DFT results

Q: What does PBE+D3 give for Sb substituting for Se (site 1 of 3) in Ge2SSe3 in P3m1 (1 in 12)?
A: The DOS near E_F (about ±0.4 eV) is 0.361 states/eV per atom.

Task: estimate the DFT (PBE) result for AlInN2 (11-20) in No. 160 (4.9 Å film).
Answer: calculated lowest direct bandgap 0.665 eV
Experiment gives Al0.5In0.5N (alloy, wurtzite, P63mc) an optical gap of 2.56 eV (film, sputtered on sapphire, degenerate n-type 10^20-10^21 cm-3, Burstein-Moss shifted).

Q: What does SCAN give for Mg2SnSiN4 (100) in No. 82 (11.8 Å film) (remark: doubtful: it includes the strain energy of another functional's geometry)?
A: The surface energy is 3.13 J/m2.

Q: What does r2SCAN meta-GGA give for WGeSi in No. 107?
A: The lattice parameter a is 3.268 Å, the lattice constant c is 7.993 Å, the theoretical density is 11.07 g cm⁻³, the mean nearest-neighbour distance is 2.620 Å and the shortest interatomic distance is 2.612 Å.

Q: What does HSE06@PBE give for zincblende CdS (110) in No. 216 (6.3 Å film)?
A: The VBM depth below vacuum is 6.57 eV.
In experiments on CdS (phase not stated), the ionisation energy is 6.7 eV (single crystal, (110) face, 1x1 surface).

Task: estimate the r2SCAN meta-GGA result for the (110) surface of CsYHgSe3 in Cmcm (8.1 Å film).
Answer: electron affinity χ 2.83 eV

Q: What does AM05 give for a neutral interstitial hydrogen atom in cubic spinel CdIn2O4 (28-atom cell)?
A: The calculated widest DOS gap near the Fermi level E_F is 0.712 eV and the calculated E_LUMO − E_HOMO is 0.000 eV.

Q: What does PET-OMAD-S+D3(BJ) (machine-learned potential) give for Al4As3P in No. 215?
A: The mean atomic volume is 21.6 Å³ per atom.

Q: What does WC give for TiPtNiAl3 (010) in No. 38 (7.8 Å film) (remark: doubtful: it includes the strain energy of another functional's geometry)?
A: The surface energy is 1.94 J/m2.

Q: What does r2SCAN0 give for substitutional aluminum on the germanium site in α-quartz GeO2 in No. 154 (11.1% Al)?
A: The calculated widest DOS gap near the Fermi level E_F is 4.454 eV, the calculated E_LUMO − E_HOMO is 1.592 eV, the cell spin magnetic moment is 1 Bohr magnetons and the maximum local spin moment is 0.389 Bohr magnetons.
Experimentally, undoped GeO2 (hexagonal, quartz type, P3121) has a band gap of 6.6 eV.

Q: What does DFT-LDA give for a film, in (11-20) orientation, of ZrB2 (about 9 Å thick)?
A: The vacuum work function is 4.17 eV.

Task: estimate the DFT (PBEsol) result for Sb2Te3 in No. 71.
Answer: DOS near E_F (about ±0.2 eV) 0.655 states/eV per atom

Q: What does DFT (PBE) give for substitutional silicon on the nitrogen site (site 1 of 3) in B2NP in No. 8 (1 in 8)?
A: The ΔE_sub is 1.88 eV.

Task: estimate the DFT (PBEsol) result for a neutral interstitial hydrogen atom in Ti3VO8 in No. 65 (24-atom cell).
Answer: largest host-atom relaxation distance 0.257 Å

Q: What does MACE-MPA-0 (machine-learned potential) give for a neutral germanium-on-carbon antisite (site 1 of 3) in Ge2Si7C3 in No. 8 (36-atom cell, from the pure elements)?
A: The energy of formation is -0.81 eV.

Task: estimate the DFT (PBE) result for InGaAlN3 (100) in No. 4 (9.8 Å film) (remark: doubtful: it includes the strain energy of another functional's geometry).
Answer: surface energy 1.86 J/m2

Task: estimate the Stillinger-Weber (force field) result for Cd3Zn2S3Se2 in R3m.
Answer: K_0 67 GPa

Task: estimate the MACE-MPA-0 (machine-learned potential) result for a 2D sheet of TiPI in No. 156 (1 layer) (remark: doubtful: it includes the strain energy of another functional's geometry).
Answer: enthalpy of formation -0.67 eV/atom

Task: estimate the PBE+D3(BJ) result for substitutional bismuth on the tin site in TaSn2Se6 in No. 164 (1 in 8).
Answer: lattice parameter a 3.723 Å, lattice constant c 18.22 Å, average nearest-neighbor distance at the 6-coordinate dopant site 2.813 Å and atomic volume change ΔΩ/Ω_0 0.843 %

Q: What does DFT (PBEsol) give for Pb4TeSSe2 (100) in No. 139 (15.4 Å film)?
A: The VBM depth below vacuum is 4.28 eV.

Task: estimate the r2SCAN meta-GGA result for HfSnS2Se2 in No. 5.
Answer: calculated energy gap 1.44 eV

Task: estimate the DFT (PBE) result for Sn2Ge2SeTe3 in No. 8.
Answer: mean atomic volume 29.6 Å³ per atom

Q: What does HSE06@PBE give for the (001) surface of rutile SnO2 in P42/mnm (6.5 Å film)?
A: The VBM depth below vacuum is 8.34 eV.
In experiments on SnO2 (rutile, P42/mnm), the ionisation energy is 8.5 eV.

Task: estimate the PBE+D3 result for substitutional selenium on the iodine site in Ba2OI2 in No. 72 (12.5% Se).
Answer: cell spin magnetic moment 1 Bohr magnetons and maximum local spin moment 0.734 Bohr magnetons

Task: estimate the DFT-LDA result for rhombohedral GeSe in R3m.
Answer: elastic tensor component C44 46.97 GPa, polycrystalline Poisson's ratio ν (Hill average) 0.231, polycrystalline longitudinal sound velocity 4.204 km/s, transverse wave speed c_T in a polycrystalline solid 2.485 km/s and elastic Debye temperature θ_D 295.6 K

Task: estimate the r2SCAN meta-GGA result for Mg2Bi3SbO12 in No. 35.
Answer: transverse wave speed c_T in a polycrystalline solid 3.238 km/s and elastic Debye temperature θ_D 465.0 K

Q: What does HSE06@PBE give for Bi2InSbS2Te4 in Pm?
A: The calculated energy gap is 0.70 eV.

Q: What does r2SCAN meta-GGA give for substitutional iodine on the sulfur site in NbWS2Se2 in No. 187 (1 in 8)?
A: The DOS near E_F (about ±0.4 eV) is 0.385 states/eV per atom.

Q: What does r2SCAN meta-GGA give for a 2D sheet of HfPtS2Se2 in No. 6 (1 layer)?
A: The hole effective mass m_h* harmonically averaged over directions is 0.350 m₀.

Q: What does PET-OMAD-S+D3(BJ) (machine-learned potential) give for SnPt2S6 in C2/m (remark: doubtful: it relaxed to a cell whose proportions differ from the given one's by over 8%)?
A: The mean atomic volume is 18.4 Å³ per atom.

Q: What does SevenNet-l3i5 (machine-learned potential) give for Ta3Co3Ge2Si in No. 189?
A: The K_0 is 205 GPa.

Task: estimate the DFT (PBEsol) result for SiSn (10-10) in No. 186 (3.7 Å film, hydrogen-capped).
Answer: electron affinity χ 3.45 eV